Computed values

| crystal | symmetry | system | theory | calculated smallest valence-to-conduction band gap at the same k-point [eV] | expt. |
|---|---|---|---|---|---|
| ScNbO4 | C2/m | (110) surface, 11.1 Å film | TASK | 4.650 | bulk ScNbO4 (monoclinic wolframite-type, P2/c): band gap = 4.8 eV (powder, UV-vis diffuse reflectance) |